Simulation summary

compound & space group & case & theory & remark & result & lab value \\
\hline
C2 Co6 Mg1 Ti1 & P4/mmm & - & DFT-PBEsol & - & density of states N(E) averaged over approximately E$_F$ ± 0.4 eV 0.625 states/eV per atom & - \\
As1 B4 N3 & P3m1 & - & DFT-PBEsol & - & density of states N(E) averaged over approximately E$_F$ ± 0.4 eV 0.153 states/eV per atom & - \\
Ni3 Sb2 Sn2 & C2/m & - & PET-OMat-S (machine-learned potential) & - & frequency of the lowest Γ-point optical mode (negative values denote imaginary frequencies) 87.91 cm-1 & - \\
Mg4 N8 Si3 Sn1 & R3m & - & DFT-PBE & - & electron effective mass 0.22 m_0 & - \\
Al1 Fe4 Ge1 O8 & F-43m & - & DFT-PBEsol & - & ΔE$_f$ -1.58 eV/atom & - \\
Fe1 Pd1 Si2 Zr1 & I-4m2 & - & DFT-PBE & - & elastic constant C$_{33}$ 306.5 GPa; elastic constant C$_{44}$ 85.95 GPa; Poisson's ratio (Voigt–Reuss–Hill average) 0.282; longitudinal sound velocity v$_l$ (polycrystalline) 6.493 km s⁻¹; polycrystalline transverse sound velocity 3.579 km s⁻¹; elastic-constant Debye temperature T$_D$ 483.0 K & - \\
Co2 Mo1 Nb3 & Fmm2 & (110) surface plane, thickness t = 8.5 Å & DFT-PBEsol & - & average distance from each atom to its closest neighbor 2.474 angstrom; extent of the slab's atomic coordinates along the surface normal 7.235 angstrom; shortest interatomic contact 2.383 angstrom & - \\
niobium disulfide & P6$_3$mc & atomically thin sheet, 4L & DFT (LDA) & - & electron work function 5.57 eV & - \\
CdCl2-type CdBr2 & R-3m & neutral Br interstitial, 36-atom cell & PBE+D3(BJ) & - & net spin magnetic moment per cell 1 Bohr magnetons; highest spin moment of any atom 0.357 Bohr magnetons & - \\
D023 zirconium trialuminide & - & neutral $\mathrm{V_{Al}}$ (site 3 of 3), 40-atom supercell & DFT-r2SCAN & - & density of states N(E) averaged over approximately E$_F$ ± 0.4 eV 0.281 states/eV per atom & - \\
ordered SnS$_{1.5}$Se$_{0.5}$ & C2/m & atomically thin sheet, 2L & HSE06@PBE & - & calculated E$_g$ 1.66 eV & - \\
ordered Si$_{0.875}$Ge$_{0.125}$ & P-43m & - & Tersoff (force field) & - & largest normal-mode wavenumber at the simulation cell's Brillouin-zone center 527.4 cm-1; mixing enthalpy (reference states: Si and Ge, both in space group Fd-3m) 3.062 meV per atom & - \\
2H graphite (carbon) & - & atomically thin sheet, thickness 1 layer & DFT-r2SCAN & - & electron work function 4.30 eV & C (graphene, P63/mmc): work function 4.5 eV (monolayer, UPS) \\
Al2 N1 P1 & R3m & (11-20) surface plane, thickness t = 6.9 Å & DFT-PBEsol & - & ionization potential (IP) 5.27 eV & - \\
hexagonal diamond tin & P6$_3$/mmc & (0001) surface plane, 7.6 Å film with H-terminated surfaces & revPBE+D3(BJ) & - & conduction band minimum below the vacuum level 4.10 eV & - \\
Cu1 Ni1 Se2 & P3m1 & neutral $\mathrm{V_{Ni}}$ (next to 3 Ni and 3 Se), supercell size: 36 atoms, reference: pure elements & DFT-PBEsol & - & defect formation energy 0.61 eV & - \\
ordered Si$_{0.5}$Ge$_{0.5}$O$_2$ & Cmmm & neutral $\mathrm{V_{O}}$ (next to 2 Ge and 1 Si), 24-atom supercell & DFT-PBE & - & average outward relaxation of the first-neighbor shell around the defect -0.069 angstrom; largest displacement of a host atom 0.168 angstrom & - \\
C1 In2 O1 & P3m1 & (11-20) surface plane, thickness t = 3.7 Å & DFT-PBE & - & ionization potential (IP) 5.14 eV & - \\
O3-NaScO$_2$ & R-3m & - & DFT-PBEsol & - & mean atomic volume 11.6 Å3/atom & volume 11.77 Å³/atom (diffraction) \\
wolframite-type scandium niobate & P2/c & (001) surface plane, thickness t = 10.1 Å & DFT-PBE & doubtful: it includes the strain energy of another functional's geometry & surface energy γ 1.10 J m-2 & - \\
Al3 Co2 & C2/m & - & EAM (force field) & - & incompressibility 95 GPa & - \\
Al2 As1 Bi3 Ga2 & Fmm2 & - & PET-OMat-S (machine-learned potential) & - & mean atomic volume 30.9 Å3/atom & - \\
Hf1 S8 Ta1 Zr2 & - & atomically thin sheet & DFT-PBE & doubtful & density of states N(E) averaged over approximately E$_F$ ± 0.4 eV 0.287 states/eV per atom & - \\
cubic magnesium germanide & - & - & PET-OMat-S (machine-learned potential) & - & ΔE$_f$ -0.27 eV/atom & formation enthalpy -103 kJ/mol, or -0.355 eV/atom (least negative of the published measurements) \\